Crystal; Space group; Case; lab value; Functional; Remark; Result
Ag; Fm-3m; -; bulk modulus 101 GPa; GFN1-xTB (tight binding); -; bulk modulus 112 GPa
Zn₅Se₃Te₂; Imm2; +2% uniaxial strain along [001]; -; r2SCAN; -; calculated band gap 1.2 eV
hawleyite (CdS); -; +1% uniaxial strain along [111]; unstrained CdS (F-43m): volume 24.81 Å³/atom (diffraction); Stillinger-Weber (force field); -; volume 25 Å³/atom
InAgAsCl; I2₁2₁2₁; +2% biaxial strain in the (001) plane; -; PET-OMat-S (machine-learned potential); -; "energy relative to the unstrained cell 3.285 meV/atom; mean in-plane stress, positive in tension 0.897 GPa"
LuLaO₃; P3m1; -; LuLaO3 (perovskite, Pnma): optical gap 5.6 eV; GW (G0W0 from PBE); doubtful; calculated smallest direct gap 5.460 eV
AlB2-type TiB₂; P6/mmm; -; -; r2SCAN; without LO-TO splitting; top optical phonon 895 cm-1
Ga3Sc2AlPN5; P3; +4.5% biaxial strain in the (11-20) plane; -; LDA; -; mean electron mass 0.48 m_e
SnGe₃O₈; Cmmm; -; -; r²SCAN+D3(BJ); -; volume 10 Å³/atom
β-InSe; P63/mmc; -; -; MACE-MPA-0+D3(BJ) (machine-learned potential); -; "shear modulus (Hill average) 14.24 GPa; Young's modulus (Hill average) 36.85 GPa; energy relative to the P-6m2 structure -2.02 meV/atom"
Sn₃HfSe₈; Pm-3m; -; -; PET-MAD-S 1.6 (machine-learned potential); -; volume 25 Å³/atom
Hf₂SrBaO₆; P4/mmm; -2.4% uniaxial strain along [001]; -; PBEsol; doubtful; hole mass (harmonic mean over directions) 1.176 m_e
SnZrSr₂O₆; I4/m; -; -; PBE; -; lowest optical phonon at the zone centre (negative if imaginary) -82.39 cm⁻¹
TaHfC₂; P4/mmm; at 20 GPa; -; PET-OMAD-S (machine-learned potential); -; volume 11 Å³/atom
AlGa₃Sb₄; R3m; +2% uniaxial strain along [0001]; -; RPBE; -; volume 32 Å³/atom
RuCoB2; I-4m2; -; -; r2SCAN; doubtful: it includes the strain energy of another functional's geometry; energy of formation -0.2 eV/atom
RuMo2; P-3m1; -; -; PBE; -; "density of states within about 0.2 eV of the Fermi level 1.313 states/eV per atom; mean Fermi velocity 4.019 10⁵ m/s"
SnSi₃C₄; P3m1; +3% biaxial strain in the (0001) plane; -; LAK; -; "energy relative to the unstrained cell 30.40 meV/atom; mean in-plane stress, positive in tension 13.00 GPa"
Mg2ZnO3; I4/mmm; -0.75% biaxial strain in the (001) plane; -; LDA; -; calculated band gap 2.3 eV
Ge₂Ga₂Te₅; P-3m1; at 2 GPa; -; rVV10; -; change in volume -4.827 %
Bi₄AlCdSr₂; I-4m2; -; -; PET-OMAD-S (machine-learned potential); -; bulk modulus 35 GPa
hcp Cu; P6₃/mmc; -2.4% biaxial strain in the (11-20) plane; unstrained Cu (Fm-3m): volume 11.81 Å³/atom (diffraction); WC; -; volume 11 Å³/atom
LaZn2; P6/mmm; -; -; PBEsol; -; "density of states within about 0.2 eV of the Fermi level 0.825 states/eV per atom; mean Fermi velocity 4.042 10⁵ m/s"
CrMnSnO6; P42nm; -; -; PBE+U; -; largest spin moment on one atom 3.150 μB
SnHfO₄; P-3m1; +2% biaxial strain in the (0001) plane, other dimensions held; -; HSE06@PBE; -; calculated smallest direct gap 3.414 eV
GeSe₂; -; isolated sheet, +0.8% biaxial strain in its plane; -; PBEsol; -; work function 5.6 eV
ZnHg₃; Pm-3m; -; -; PBE+D4; doubtful; mean Fermi velocity 11.76 10⁵ m/s
BaPI; Cc; +2.4% biaxial strain in the (100) plane, other dimensions held; -; PBEsol; -; "energy relative to the unstrained cell 6.731 meV/atom; mean in-plane stress, positive in tension 1.246 GPa"
2H-WS2; P63/mmc; -1.5% uniaxial strain along [11-20]; -; r²SCAN+D3(BJ); -; mean transverse strain 0.271 %
AuCu3-type In₃Y; Pm-3m; -; volume 24.33 Å³/atom (diffraction); PBE; -; volume 25 Å³/atom
YN; P-6m2; -; -; r2SCAN; doubtful: it includes the strain energy of another functional's geometry; energy relative to the rocksalt structure 488.6 meV/atom
Li2TaNbO6; R-3; -0.8% biaxial strain in the (0001) plane; -; PBEsol; -; strain normal to the (0001) plane 0.589 %
L12 MnNi3; Pm-3m; -; a = 3.59 Å (L1_2); r2SCAN; -; "density 8.588 g/cm³; mean distance to the nearest neighbour 2.509 Å; lattice constant a 3.548 Å; mean distance from the Ni site to its 12 nearest neighbours 2.509 Å"